First-principles data

PBE gives AuPdSnBi [P3m1] a ΔE<sub>f</sub> of -0.2 eV atom⁻¹.

rSCAN gives Zn<sub>3</sub>SeTe<sub>2</sub> [P-3m1] (remark: doubtful: it includes the strain energy of another functional's geometry) a ΔE<sub>f</sub> of -0.3 eV atom⁻¹.

PBE+U gives Li<sub>2</sub>Ni<sub>2</sub>F<sub>7</sub> [Ima2] a ΔE<sub>f</sub> of -2.5 eV atom⁻¹.

PBE predicts that InAlO<sub>3</sub> [R3m] has a ΔE<sub>f</sub> of -2.3 eV atom⁻¹.

LDA gives HfVNb2N4 [P2/m] a ΔE<sub>f</sub> of -1.6 eV atom⁻¹.

PET-MAD-S 1.6 (machine-learned potential) predicts that IrWS [Pmn2<sub>1</sub>] (remark: doubtful: it relaxed to a cell whose proportions differ from the given one's by over 8%) has a ΔE<sub>f</sub> of 0.0 eV atom⁻¹.

As measured, Ti2N (P42/mnm) has a formation enthalpy of -397.4 kJ/mol, or -1.373 eV/atom (handbook value quoted as experimental). PBE predicts that Ti2N [R-3m] has a ΔE<sub>f</sub> of -1.3 eV atom⁻¹.

r2SCAN gives Fe<sub>4</sub>PtNi<sub>3</sub> [P4/mmm] (remark: doubtful: it includes the strain energy of another functional's geometry) a ΔE<sub>f</sub> of -0.2 eV atom⁻¹.

revPBE gives LiAgH<sub>2</sub>O<sub>2</sub> [Pm] (remark: doubtful: it includes the strain energy of another functional's geometry) a ΔE<sub>f</sub> of -0.8 eV atom⁻¹.

LDA predicts that KTlTeCl<sub>6</sub> [P4/nmm] has a ΔE<sub>f</sub> of -1.2 eV atom⁻¹.

MACE-MPA-0 (machine-learned potential) predicts that MgZn2O3 [Cmc21] has a ΔE<sub>f</sub> of -2.0 eV atom⁻¹.

PBEsol predicts that In<sub>2</sub>GaSb<sub>3</sub> [Imm2] has a ΔE<sub>f</sub> of -0.1 eV atom⁻¹.

MACE-MPA-0 (machine-learned potential) predicts that ZrCu<sub>2</sub>Hg [Fm-3m] has a ΔE<sub>f</sub> of -0.1 eV atom⁻¹.

MACE-MPA-0 (machine-learned potential) predicts that HfSiC<sub>2</sub> [P3m1] has a ΔE<sub>f</sub> of 0.0 eV atom⁻¹.

PBE+U gives Gd<sub>7</sub>Ni<sub>5</sub>In<sub>6</sub>Ge<sub>3</sub> [P-6] a ΔE<sub>f</sub> of -0.6 eV atom⁻¹.

SevenNet-l3i5 (machine-learned potential) predicts that C<sub>7</sub>Si<sub>5</sub> [P3m1] has a ΔE<sub>f</sub> of 0.4 eV atom⁻¹.

PET-OMat-S (machine-learned potential) gives PdNi<sub>3</sub>Ge<sub>2</sub>Si<sub>2</sub> [Pm] a ΔE<sub>f</sub> of -0.4 eV atom⁻¹.

PBEsol predicts that Sn2CGe [P-4m2] has a ΔE<sub>f</sub> of 0.6 eV atom⁻¹.

r2SCAN gives GaY5N6 [Cm] (remark: doubtful: it includes the strain energy of another functional's geometry) a ΔE<sub>f</sub> of -1.6 eV atom⁻¹.

PBE gives lanthanum yttrium sulfide [P3m1] a ΔE<sub>f</sub> of -2.1 eV atom⁻¹.

PET-MAD-S 1.6 (machine-learned potential) gives AuAgSn<sub>2</sub> [P-3m1] a ΔE<sub>f</sub> of 0.0 eV atom⁻¹.

PET-OMat-S+D3(BJ) (machine-learned potential) predicts that Zn4SSeTe2 [Pm] has a ΔE<sub>f</sub> of -0.5 eV atom⁻¹.

r2SCAN+rVV10 gives Nd<sub>2</sub>PdO<sub>4</sub> [I4/mmm] (remark: doubtful: it includes the strain energy of another functional's geometry) a ΔE<sub>f</sub> of -2.3 eV atom⁻¹.

PBE predicts that BeY<sub>2</sub>P<sub>2</sub>S [P-6m2] has a ΔE<sub>f</sub> of -1.0 eV atom⁻¹.

LAK predicts that defect chalcopyrite HgAl<sub>2</sub>Te<sub>4</sub> (remark: doubtful: it includes the strain energy of another functional's geometry) has a ΔE<sub>f</sub> of -0.4 eV atom⁻¹.

r2SCAN predicts that In<sub>4</sub>NP<sub>2</sub>As [R3m] (remark: doubtful: it includes the strain energy of another functional's geometry) has a ΔE<sub>f</sub> of -0.2 eV atom⁻¹.

SCAN gives PtNiSi<sub>3</sub> [P3m1] (remark: doubtful: it includes the strain energy of another functional's geometry) a ΔE<sub>f</sub> of -0.3 eV atom⁻¹.

PBE+D4 gives Au4In [P-6m2] (remark: doubtful: it includes the strain energy of another functional's geometry) a ΔE<sub>f</sub> of 0.0 eV atom⁻¹.

WC predicts that Ba<sub>2</sub>GaNbO<sub>6</sub> [Pmm2] (remark: doubtful: it includes the strain energy of another functional's geometry) has a ΔE<sub>f</sub> of -2.9 eV atom⁻¹.

MACE-MPA-0 (machine-learned potential) predicts that In<sub>5</sub>AlAs<sub>6</sub> [Cm] has a ΔE<sub>f</sub> of -0.3 eV atom⁻¹.

RPBE+D3 predicts that Zn2Sn2Se3Te3 [Cm] (remark: doubtful: it includes the strain energy of another functional's geometry) has a ΔE<sub>f</sub> of -0.2 eV atom⁻¹.

PBE+D3(BJ) gives Ga<sub>2</sub>SeTe<sub>2</sub> [R-3m] a ΔE<sub>f</sub> of -0.2 eV atom⁻¹.